{"compound": "orthorhombic ZrPtSi", "space_group": "Pnma", "system": "+3% biaxial strain in the (001) plane", "method": "MACE-MPA-0 (machine-learned potential)", "remark": "without LO-TO splitting", "top optical phonon [cm⁻¹]": 317}
{"compound": "hexagonal indium", "space_group": "P63/mmc", "method": "PBEsol", "remark": "without LO-TO splitting", "top optical phonon [cm⁻¹]": 110}
{"compound": "B20 iron monosilicide", "system": "-0.8% biaxial strain in the (001) plane", "experiment": "unstrained FeSi (cubic B20, P213): highest zone-centre phonon 436 cm⁻¹ (Raman scattering)", "method": "SevenNet-l3i5 (machine-learned potential)", "remark": "without LO-TO splitting", "top optical phonon [cm⁻¹]": 391}
{"compound": "diamond (carbon)", "system": "+1.5% uniaxial strain along [001]", "experiment": "unstrained C (diamond, Fd-3m): highest zone-centre phonon 1333 cm⁻¹ (single crystal, confocal micro-Raman)", "method": "PBE", "remark": "without LO-TO splitting", "top optical phonon [cm⁻¹]": 1279}
{"compound": "wurtzite AlAs", "space_group": "P63mc", "system": "-0.75% uniaxial strain along [1-100]", "experiment": "unstrained AlAs (zinc blende, F-43m): highest zone-centre phonon 363 cm⁻¹ (Raman)", "method": "CHGNet 0.3.0 (machine-learned potential)", "remark": "without LO-TO splitting", "top optical phonon [cm⁻¹]": 211}
{"compound": "cubic InFeO3", "space_group": "Pm-3m", "method": "PET-OMat-S (machine-learned potential)", "remark": "without LO-TO splitting", "top optical phonon [cm⁻¹]": 629}
{"compound": "tetragonal AgCoAl", "space_group": "I4mm", "method": "PBE", "remark": "without LO-TO splitting", "top optical phonon [cm⁻¹]": 313}
{"compound": "pyrochlore calcium pyrotantalate", "method": "PBE", "remark": "without LO-TO splitting", "top optical phonon [cm⁻¹]": 876}
{"compound": "monoclinic ordered Sc0.8In0.2N", "space_group": "C2/m", "method": "PET-OMat-S+D3(BJ) (machine-learned potential)", "remark": "without LO-TO splitting", "top optical phonon [cm⁻¹]": 598}
{"compound": "WMoO6", "space_group": "P4mm", "method": "LDA", "remark": "without LO-TO splitting", "top optical phonon [cm⁻¹]": 1040}
{"compound": "tetragonal AgInI2", "space_group": "I4/mcm", "system": "+2% biaxial strain in the (110) plane", "method": "PBEsol", "remark": "without LO-TO splitting", "top optical phonon [cm⁻¹]": 136}
{"compound": "Sn2SSe", "space_group": "P4/mmm", "method": "PBE", "remark": "without LO-TO splitting", "top optical phonon [cm⁻¹]": 92}